1. WNb₂ intermetallic (P3̄m1), (0001) biaxial strain, ε = +0.5%: DFT (LDA) (remark: doubtful) mean Fermi velocity 4.806 10⁵ m/s
2. ScMg₃ intermetallic (Pm3̄m): DFT-PBE (remark: doubtful) mean Fermi velocity 4.302 10⁵ m/s
3. L21 Co₂MnSi: DFT-PBE mean Fermi velocity 5.291 10⁵ m/s, largest spin moment on one atom 2.855 μB; vs experiment: ordered moment 3.57 μB (Heusler, for Mn)
4. rock-salt cadmium selenide: DFT-PBEsol mean Fermi velocity 4.374 10⁵ m/s, shear modulus (Hill average) 30.51 GPa, Young's modulus (Hill average) 80.20 GPa, elastic constant C11 125.9 GPa, elastic constant C12 45.00 GPa, elastic constant C44 25.24 GPa; vs experiment: CdSe (P63mc): shear modulus 15.3 GPa, Young's modulus 42 GPa
5. hcp rhenium, ε_biax = +1.5% in the (0001) plane, all other strains zero: DFT (LDA) (remark: doubtful) mean Fermi velocity 4.873 10⁵ m/s
6. SbAlPAs (Pmm2): DFT-PBE (remark: doubtful) mean Fermi velocity 6.239 10⁵ m/s
7. LiAg (Pm-3m), on the lattice of MgAg: DFT-PBEsol (remark: doubtful) mean Fermi velocity 9.013 10⁵ m/s
8. rock-salt tantalum nitride: PW91 mean Fermi velocity 10.27 10⁵ m/s
9. tantalum niobium phosphide (TaNbP₂) (Pmm2): r2SCAN+rVV10 (remark: doubtful) mean Fermi velocity 3.628 10⁵ m/s
10. L12 Pt3Ag (Pm-3m): DFT-PBEsol mean Fermi velocity 4.320 10⁵ m/s
11. Cu₃In intermetallic (P3̄m1): r2SCAN+rVV10 mean Fermi velocity 8.827 10⁵ m/s
12. NaCl-type gadolinium bismuthide, (111) biaxial strain, ε = -1.6%: DFT (LDA) mean Fermi velocity 7.149 10⁵ m/s, largest spin moment on one atom 7.038 μB
13. CuIn intermetallic (P3̄m1), fixed AuIn cell: DFT-PBEsol (remark: doubtful) mean Fermi velocity 8.491 10⁵ m/s
14. AuIn intermetallic (Cmmm), at p = 6 GPa: PBE+D3(BJ) (remark: doubtful) mean Fermi velocity 13.30 10⁵ m/s
15. hcp titanium: DFT-PBEsol mean Fermi velocity 2.752 10⁵ m/s
16. trinickel silicide (Pm3̄m): vdW-DF-C09 mean Fermi velocity 1.682 10⁵ m/s, shear modulus (Hill average) 110.4 GPa, Young's modulus (Hill average) 285.6 GPa, elastic constant C11 330.4 GPa, elastic constant C12 179.7 GPa, elastic constant C44 142.7 GPa; vs experiment: Young's modulus 139.3 GPa
17. In₂Cd intermetallic (I4/mmm), fixed Hg₂Cd cell: DFT-PBEsol (remark: doubtful) mean Fermi velocity 12.76 10⁵ m/s
18. NaCl-type terbium nitride: DFT-PBEsol mean Fermi velocity 0.674 10⁵ m/s, largest spin moment on one atom 6.020 μB; vs experiment: ordered moment 7 μB (rock salt, for Tb)
19. 4H-gold (P6₃/mmc), uniaxially strained by -1.5% along [0001]: RPBE mean Fermi velocity 13.38 10⁵ m/s
20. 4H hexagonal silver, under +6.75% shear between [11̄00] and [0001]: LAK (remark: doubtful) mean Fermi velocity 13.78 10⁵ m/s
21. TiS2 (P-3m1), +3% biaxial strain in the (0001) plane: DFT (LDA) mean Fermi velocity 3.016 10⁵ m/s, energy relative to the unstrained cell 16.86 meV/atom, mean in-plane stress, positive in tension 5.029 GPa
22. Ag₂CuSn intermetallic (P3m1), at p = 10 GPa: DFT (r2SCAN) mean Fermi velocity 9.862 10⁵ m/s
23. Heusler TiCo₂Sn (Fm3̄m), uniaxial strain ∥ [110]: +2%, transverse dimensions constant: DFT-PBEsol mean Fermi velocity 2.784 10⁵ m/s, largest spin moment on one atom 1.025 μB, energy relative to the unstrained cell 4.663 meV/atom, uniaxial stress, positive in tension 5.804 GPa; vs experiment: unstrained TiCo2Sn (Fm-3m): ordered moment 1.03 μB (for Co, Moment per Co)
24. half-Heusler NbCoSb, (001) biaxial strain, ε = +2.4%: DFT (r2SCAN) mean Fermi velocity 2.123 10⁵ m/s, energy relative to the unstrained cell 18.08 meV/atom, mean in-plane stress, positive in tension 6.711 GPa
25. PdPtPI (P3m1), fixed PdPtAsI cell: DFT (r2SCAN) (remark: doubtful) mean Fermi velocity 3.443 10⁵ m/s
26. AgBi₃ intermetallic (Pm3̄m): DFT-PBEsol (remark: doubtful) mean Fermi velocity 5.878 10⁵ m/s
27. Cu3Au-type PdCu₃, (001) biaxial strain, ε = +1%: WC+SOC (remark: doubtful) mean Fermi velocity 6.855 10⁵ m/s
28. Ag2PdSn (P3m1): DFT (r2SCAN) mean Fermi velocity 7.238 10⁵ m/s
29. In3Ga (Cmmm), -1.5% biaxial strain in the (100) plane: DFT (r2SCAN) (remark: doubtful) mean Fermi velocity 11.98 10⁵ m/s, energy relative to the unstrained cell 2.893 meV/atom
30. MnFe₃ intermetallic (P4/mmm): DFT (LDA) (remark: doubtful) mean Fermi velocity 2.312 10⁵ m/s, energy relative to the C2/m structure 134.7 meV/atom
31. full-Heusler FeCo₂Ge: DFT (r2SCAN) mean Fermi velocity 9.742 10⁵ m/s, largest spin moment on one atom 3.079 μB
32. PdCd₃ intermetallic (Pm3̄m): DFT (LDA) mean Fermi velocity 11.96 10⁵ m/s